First-principles data

the study of a defect (r2SCAN+rVV10, against HSE06's band edges, with one trapped carrier's self-interaction removed) predicts that the point defect Ge_Bi in Bi3ScBa3 (Cmce) has a defect's formation energy in mid-gap, under the growth that favours it of 1.30 eV and a defect's formation energy in mid-gap on its cheapest site, under the growth that favours it of 1.30 eV.
r²SCAN predicts that MgB2C2 (Pmmn) has a density of 2.35 g/cm³, an energy above competing phases of 42 meV/atom and a cohesive energy of 6.04 eV/atom.
r²SCAN predicts that TiHf3N (C2/m) has a formation energy of -0.82 eV/atom.
r²SCAN gives GaPt5Si (P4/mmm) a shear modulus of 83 GPa and a Young's modulus of 222 GPa.
r2SCAN+rVV10 gives the PbCs2Br6(110) surface (Fm-3m) a surface energy of 0.19 J/m2.
HSE predicts that GaRbTe2 (I4/mcm) has a theoretical band gap of 1.54 eV.
r2SCAN, for its lowest face gives Ta5Ge3B (P63/mcm) a surface energy of 1.98 J/m² and a work function of 4.62 eV.
r2SCAN+DMFT at 600 K with a fixed double counting, paramagnetic predicts that L21 SnMnRh2 (double counting: fixed, kelvin: 600) has a paramagnet's gap by DMFT of 0.0 eV, a paramagnet's largest lasting local moment along one axis by DMFT of 3.98 μB and a largest instantaneous local moment along one axis by DMFT of 4.08 μB.
r2SCAN+rVV10 gives MgP2N4 (I-4) a net magnetic moment of 0.00 μB/atom.
r²SCAN gives BiCo13La6 (I4/mcm) a density of 7.84 g/cm³, an energy above competing phases of 19 meV/atom, a cohesive energy of 4.52 eV/atom and a states at Fermi level of 0.70 per eV per atom.
r2SCAN+rVV10 gives full-Heusler BiAuSr2 a density of 7.78 g/cm³, an energy above competing phases of 37 meV/atom and a cohesive energy of 3.51 eV/atom.
r2SCAN+rVV10 gives GaPr3O6 (Cmc21) a volume of 15.2 Å³/atom.
G0W0 from r2SCAN predicts that Mg2Ge3O8 (C2/m) has a theoretical excess of the least direct gap over the band gap by G0W0, before the exciton of 0.29 eV.
r2SCAN+U+rVV10 gives the TiFeLaSrO6(110) surface (F-43m) (remark: a learned potential puts a cut that couldn't be used 0.19 J/m² lower; the crystal distorts in a learned potential) a semilocal electron affinity of 3.89 eV and a semilocal ionisation energy of 6.37 eV.
r2SCAN+rVV10 gives FeGe8As7Te20 (Cm) a largest atomic moment of 2.09 μB and a magnetisation of 0.01 T.
r2SCAN+rVV10 gives Ruddlesden–Popper Ti3Sr4O10 a formation energy of -3.48 eV/atom.
r²SCAN gives the ZnPd6Ta(112) surface (P4/mmm) a work function of 4.86 eV.
the study of a defect (r2SCAN, against HSE06's band edges) predicts that interstitial Sc in ScSe2 (C2/m) has a defect's formation energy in mid-gap, under the growth that favours it of 2.11 eV and an interstitial's formation energy in mid-gap, from its element of -2.82 eV.
HSE predicts that N8S16As7F48P (C2/m) has a theoretical band gap of 3.32 eV.
r2SCAN+rVV10 predicts that Fe(C2H2N9)2·4H2O (P21/c) has a density of 2.05 g/cm³, an energy above competing phases of 227 meV/atom and a cohesive energy of 4.36 eV/atom.
r²SCAN predicts that Sr2CaP2 (Pnma) has an electronic permittivity by r2SCAN of 7.35.
r2SCAN+rVV10 predicts that TlSbCl4 (P21/c) has a volume of 28.1 Å³/atom.
r²SCAN predicts that Hf2Nb3Si4 (P21/c) has an elongation of the equilibrium shape of 1.01, a flatness of the equilibrium shape of 1.11, a share of the equilibrium shape on its main form of face of 18 %, a mean surface energy of the equilibrium shape of 2.232 J/m², a formation energy of a 5 nm particle of -0.576 eV per atom and a sphericity of the equilibrium shape of 0.95.
r²SCAN predicts that Al2Cu2SeS3 (C2) has a formation energy of -0.91 eV/atom.
r2SCAN+U predicts that Ni11Zn2O13 (Immm) has a formation energy of -1.29 eV/atom.
the study of a defect (r2SCAN, against HSE06's band edges) gives the point defect Fe_In in orthorhombic InAgS2 a defect's formation energy in mid-gap, under the growth that favours it of 0.30 eV.
r2SCAN+rVV10 predicts that the La2Te(001) surface (I4/mmm) has a work function of 2.26 eV.
HSE predicts that ZnCd3O4 (Pmn21) has a theoretical least direct gap of 1.30 eV and a theoretical band gap with spin-orbit coupling of 1.29 eV. In the lab, ZnCd3O4 (alloy, Fm-3m) shows an optical gap of 2.8 eV.
HSE predicts that Sn3Ca9O2 (P-3m1) has a theoretical least direct gap of 0.63 eV and a theoretical band gap with spin-orbit coupling of 0.51 eV.
GGA-PBEsol predicts that CoLiAs (P4/nmm) has a shear modulus of 37 GPa and a Young's modulus of 94 GPa.
r2SCAN+rVV10, with faces that a learned potential relaxed and DFT didn't gives Al3AgAs2Te2 (P-4m2) (face: (1 1 4)) a formation energy of a 5 nm particle, from slabs that a learned potential relaxed and DFT didn't of -0.329 eV per atom.
r²SCAN predicts that MoCr7Ho8O32 (I222) (remark: 4f moments left out) has a largest atomic moment of 1.35 μB, a magnetisation of 0.15 T and a lead of parallel spins over the best other order of 4 meV per magnetic atom.